Calculated properties

We ran DFT-r2SCAN on monoclinic K2Ag2ThS4 (C2/m) and found that its total (electronic + ionic) dielectric constant is 11.7.

We ran DFT-r2SCAN on tetragonal ordered Ga0.75Al0.25N (I-42m) and found that its cell volume per atom is 11.2 A^3/atom.

We ran DFT-HSE06 on tetragonal ZrAgPdAl (I-4m2) (fixed ZrRhPdAl cell) and found that its electronic DOS in a window of about ±0.2 eV centered on the Fermi energy is 0.314 states/eV per atom and its average band velocity magnitude at EF is 4.490 10⁵ m/s.

When Mg6GaAl (P4/mmm) is calculated with M06-SX, the calculated band gap Eg is 0.00 eV.

When rhombohedral Ag2MgSnCl6 (R3) is calculated with PBE0, the lowest zone-center optical phonon frequency (negative if imaginary) is 23.95 cm⁻¹.

We ran HISS on tetragonal Hf2PdIn (P4/mmm) and found that its B0 is 124 GPa.

We ran DD-RSH-CAM on B3 magnesium selenide (+2.4% biaxial strain parallel to (111)) and found that its calculated band gap Eg is 3.96 eV. Measurements on unstrained MgSe (zincblende, F-43m) find a band gap of 4.0 eV.

We ran PET-OMAD-S (machine-learned potential) on SrSnS2 (Cm) and found that its formation enthalpy is -1.35 eV per atom.

When tetragonal silver selenogallate (P-4m2) is calculated with DFT-r2SCAN, the cell volume per atom is 24.8 A^3/atom. As measured, AgGaSe2 (I-42d) has a volume of 24.26 Å³/atom (diffraction).

We ran DFT-r2SCAN on LuHgOS (Cmme) (remark: without LO-TO splitting) and found that its top zone-centre optical mode is 528 cm⁻¹.

We ran PBEsol+D3 on rhombohedral Sr2AsCl (R-3m) and found that its lowest zone-center optical phonon frequency (negative if imaginary) is 103.8 cm⁻¹.

When ZrAu (P4/nmm) is calculated with DFT-HSE06, the cell volume per atom is 19.8 A^3/atom.